L10 NiPd was studied in DFT-PBE, where its cell volume per atom equals 13.3 Å³/atom.
Within PBE+D4, ZnO (P42/mnm) is found to have a lowest optical phonon frequency at Γ (imaginary shown as negative) of 40.95 1/cm.
Experiment gives TiAl (δ) a formation enthalpy of -0.383 eV/atom. B2 TiAl (Pm-3m) was studied in MACE-MPA-0 (machine-learned potential), where its E_f equals -0.27 eV per atom.
Na4CaTe2Cl2 (I4/mmm) was studied in SevenNet-l3i5 (machine-learned potential), where its cell volume per atom equals 28.4 Å³/atom.
Within PET-OMAD-S (machine-learned potential), Co2HfSi2 (I4/mmm) (+2.4% [001] uniaxial strain, lateral dimensions fixed) is found to have a strain energy per atom of 7.064 meV/atom and a σ (uniaxial, tension positive) of 7.340 GPa.
ScTiAl2O6 (R3) was studied in SCAN, where its net magnetic moment μ equals 0.10 μ_B/atom.
ordered Cd0.5Hg0.5Te (P3m1) was studied in DFT-PBEsol, where its cell volume per atom equals 34.2 Å³/atom.
Experimentally, unstrained LiBr (NaCl structure, Fm-3m) has a band gap of 7.95 eV. LiBr (Fm-3m) (at the lattice parameters of LiCl) was studied in HSE06@PBE, where its theoretical smallest direct gap equals 7.287 eV.
Within DFT-PBE, VReIr6 (P-6m2) is found to have an E_f of -0.35 eV per atom.
TiWRu2 (P4/mmm) (biaxially strained by +3% in the (001) plane) was studied in DFT-PBEsol, where its (001) out-of-plane strain equals -3.065 %.
Within DFT-PBE, WVO4 (Cmmm) (FM state) is found to have a lattice parameter a of 6.644 Å, a b of 6.853 Å, a c-axis length of 2.862 Å, a volumetric mass density of 7.615 g cm⁻³ and an average nearest-neighbor distance of 1.966 Å.
Within rev-vdW-DF2, RbSn2AsBr2 (P-6m2) is found to have a compression modulus of 28 GPa.
InGaO3 (R-3) (biaxially strained by +3.6% in the (0001) plane) was studied in DFT (LDA), where its strain energy per atom equals 33.19 meV/atom and its average in-plane stress (tensile positive) equals 12.96 GPa.
A free-standing 2D crystal of HfSnSeS3 (uniaxial strain of +1.6% in the sheet plane, transverse to the shortest primitive vector) was studied in revPBE, where its IP equals 6.39 eV.
Within DFT-PBEsol, ordered Ge0.25Si0.75O2 (C2) (biaxially strained by -0.8% in the (100) plane) is found to have a lattice parameter a of 7.119 Å, a b of 7.053 Å, a c-axis length of 6.954 Å, a volumetric mass density of 2.710 g cm⁻³, an average nearest-neighbor distance of 1.634 Å and a shortest bond length from Ge to its first coordination sphere of 1.741 Å.
Within DFT-PBEsol, ordered ZnSe0.5Te0.5 (P3m1) ((0001) plane strained biaxially by +3%, remaining dimensions unchanged) (remark: without LO-TO splitting) is found to have a top zone-centre optical mode of 199 1/cm.
CuScF4 (R-3m) was studied in SevenNet-0 (machine-learned potential) (remark: without LO-TO splitting), where its top zone-centre optical mode equals 429 1/cm.
ordered Hg0.25Zn0.75Se (Cm) was studied in DFT-PBE, where its effective mass of electrons equals 0.05 m₀.
Experimentally, GeO2 (P42/mnm) has a volume of 9.26 Å³/atom (diffraction). ideal β-cristobalite GeO2 (Fd-3m) was studied in MACE-MPA-0 (machine-learned potential), where its cell volume per atom equals 21.4 Å³/atom.
Within optB88-vdW, SrPbTi2O6 (Pmm2) (at 16 GPa) (remark: doubtful) is found to have a directionally averaged hole effective mass (harmonic mean) of 0.838 m₀.
MgZn6O7 (Imm2) ((001) plane strained biaxially by +3%, remaining dimensions unchanged) was studied in DFT-PBE, where its effective mass of electrons equals 0.15 m₀.
BaSrGa4 (Pmmm) (on the lattice of BaCaGa4) was studied in DFT-PBE, where its lowest optical phonon frequency at Γ (imaginary shown as negative) equals 72.22 1/cm.
Within DFT-PBEsol, InHgO (Cmme) is found to have an E_f of -0.17 eV per atom.
ordered Cd0.5Zn0.5Se0.75Te0.25 (Pmm2) was studied in revPBE, where its theoretical bandgap equals 0.51 eV.
Within DFT-PBEsol, Heusler TiCo2Sn (Fm-3m) is found to have a θ_D from the mean sound velocity of 431.6 K.
In experiments on YAl2Si2 (P-3m1), the volume is 20.06 Å³/atom (diffraction). YAl2Si2 (P-3m1) was studied in DFT-PBE, where its cell volume per atom equals 20.1 Å³/atom.
ordered In0.5Ga0.5AlO3 (R3) was studied in DFT-PBE, where its E_f equals -2.31 eV per atom.
Within RPBE, a free-standing 2D crystal of NaAlI4 is found to have a CBM depth below vacuum of 4.13 eV.
Within DFT-PBE, Li2CoTiO4 (P1) (ordered Cm structure) is found to have a maximum local spin moment of 2.453 μB and a ΔE relative to the C2/m configuration of 12.08 meV/atom.
Within DFT-PBE, zinc-blende GaBi is found to have a cell volume per atom of 33.4 Å³/atom.
VFePt3Ni3 (P-4m2) was studied in PET-OMat-S (machine-learned potential), where its E_f equals -0.27 eV per atom.
In2AlSb3 (I-4m2) was studied in DFT-PBEsol, where its cell volume per atom equals 32.7 Å³/atom.